First-principles data

| crystal | symmetry | case | measured | theory | volume [Å^3/atom] |
|---|---|---|---|---|---|
| Ta2SnO6 | C2/c, No. 15 | (010) biaxial strain, ε = -4.5% | unstrained Ta2SnO6 (Cc): volume = 12.85 Å³/atom (diffraction) | DFT (r2SCAN) | 12.3 |